MgZrIrAl (F-43m, no. 216)
functional: DFT-HSE06
calculated VBM–CBM gap: 1.46 eV

CsBrF2 (R-3m), +0.75% biaxial strain in the (0001) plane
functional: DFT-HSE06
calculated VBM–CBM gap: 4.76 eV

Ti2NiAu (P4mm, no. 99), -2.4% biaxial strain in the (100) plane
functional: DFT-HSE06
calculated VBM–CBM gap: 0.00 eV

TiMoN (P31m, no. 157)
functional: DFT-PBEsol
calculated VBM–CBM gap: 0.00 eV

ScGaO3 (Pcca)
functional: HSEsol+SOC
calculated VBM–CBM gap: 5.38 eV

Ni2TaAl3 (Cmmm, no. 65)
functional: HISS
calculated VBM–CBM gap: 0.00 eV

Pb2Sn2HgS5 (Cm, no. 8)
functional: DFT-HSE06
calculated VBM–CBM gap: 1.03 eV

Pd3Hf (Pm-3m, no. 221)
functional: DFT-PBEsol
calculated VBM–CBM gap: 0.00 eV

Pb2SrS3 (P-3m1)
functional: MS2
calculated VBM–CBM gap: 1.33 eV

LiLaTe2 (P3m1, no. 156), on the lattice of LiYTe2
functional: DFT-HSE06
calculated VBM–CBM gap: 1.81 eV

Al3P2As (Imm2, no. 44)
functional: DFT (LDA)
calculated VBM–CBM gap: 1.32 eV

orthorhombic germanium monosulfide, +0.8% uniaxial strain along [001]
functional: DFT-r2SCAN
calculated VBM–CBM gap: 1.33 eV
experimental value: unstrained GeS (orthorhombic layered alpha-GeS, Pnma): band gap 1.69 eV (0 K, optical absorption)

ordered Hf0.2Zr0.8S0.6Se1.4 (P3m1, no. 156), +1% uniaxial strain along [11-20]
functional: PBEsol0
calculated VBM–CBM gap: 1.60 eV

Al2PAs (P3m1), +1.2% biaxial strain in the (0001) plane
functional: DFT-HSE06
calculated VBM–CBM gap: 2.39 eV

B7N5P2 (I-4m2, no. 119), at 10 GPa
functional: GFN1-xTB (tight binding)
calculated VBM–CBM gap: 2.57 eV

CdLa2PbO6 (R3)
functional: DFT-r2SCAN
calculated VBM–CBM gap: 1.99 eV

PtAuGa (P63/mmc, no. 194)
functional: DFT-r2SCAN
calculated VBM–CBM gap: 0.00 eV

Mg2Cd3Te5 (R3m), -1% biaxial strain in the (10-10) plane
functional: DFT (LDA)
calculated VBM–CBM gap: 0.96 eV
experimental value: Cd0.6Mg0.4Te (alloy, F-43m): band gap 2.35 eV (film, 5 K)

BaTiNb2O8 (P-3m1, no. 164), -3% uniaxial strain along [11-20]
functional: DFT-HSE06
calculated VBM–CBM gap: 4.49 eV

Lu2Mn3NiSn4 (C222, no. 21)
functional: DFT-HSE06
calculated VBM–CBM gap: 0.00 eV

Zn2AlBiO6 (R3), -3% biaxial strain in the (11-20) plane
functional: DFT-HSE06
calculated VBM–CBM gap: 2.48 eV

ordered Mg0.75Zn0.25O (Imm2, no. 44), at 8 GPa
functional: DFT-HSE06
calculated VBM–CBM gap: 4.45 eV

chi-WCo3, -2% uniaxial strain along [0001]
functional: BEEF-vdW
calculated VBM–CBM gap: 0.00 eV

ordered Sr2Cd0.5Hg0.5As2 (Cm, no. 8)
functional: DD-RSH-CAM+SOC
calculated VBM–CBM gap: 0.88 eV